DFT results

Within PET-OMat-S (machine-learned potential), EuSrAu2As2 in P-3m1 is found to have a volume per atom of 25 Å^3/atom.

cubic perovskite LaScO3 was studied in GGA-PBE, where its volume per atom equals 14 Å^3/atom. Measurements on LaScO3 (Pnma) find a volume of 13.31 Å³/atom (diffraction).

ordered Ti0.5Zr0.5N in P-6m2 was studied in PET-OMAD-S (machine-learned potential), where its volume per atom equals 11 Å^3/atom.

Co4NiPtCu2 in P2/m (2:2 superlattice) was studied in SevenNet-l3i5 (machine-learned potential), where its volume per atom equals 12 Å^3/atom.

Within MACE-MPA-0 (machine-learned potential), Ti2TaNbRu4 in P4/mmm is found to have a volume per atom of 15 Å^3/atom.

TiReS2TeSe in P3m1 (2:2 superlattice) was studied in rev-vdW-DF2, where its volume per atom equals 21 Å^3/atom.

Within PET-OMat-S (machine-learned potential), Co3SiGe in P-6m2 (3:3 superlattice) is found to have a volume per atom of 12 Å^3/atom.

Ga2Al2SiCO2 in P3m1 (1:1 superlattice) was studied in MACE-MPA-0 (machine-learned potential), where its volume per atom equals 14 Å^3/atom.